Calculated properties

germanium oxide (GeO2) (Ama2) by HSE06 → calculated min. direct gap 5.786 eV; vs measured: GeO2 (rutile, P42/mnm): band gap = 4.68 eV (10 K, optical absorption)
PbNb2O6 (C2/m), +3% biaxial strain in the (001) plane by ωB97X → calculated min. direct gap 8.947 eV
PbSnSeTe (Amm2), ε_biax = +1% in the (010) plane by HSE06 → calculated min. direct gap 0.859 eV
CsBeBrCl2 (Cc), +2.4% uniaxial strain along [100] by PBEsol → calculated min. direct gap 5.129 eV
Rb2BaPtO4 (I-4m2), using the K2BaPtO4 cell parameters by HSE03 (remark: doubtful) → calculated min. direct gap 0.411 eV
InGaAlAs3 (P3m1) by HSE06 → calculated min. direct gap 1.023 eV
MgLi2SnTe4 (I-4), at 3 GPa by DD-r2SCANH → calculated min. direct gap 2.673 eV
Y2Cl3I3 (P-6) by SG4 → calculated min. direct gap 2.325 eV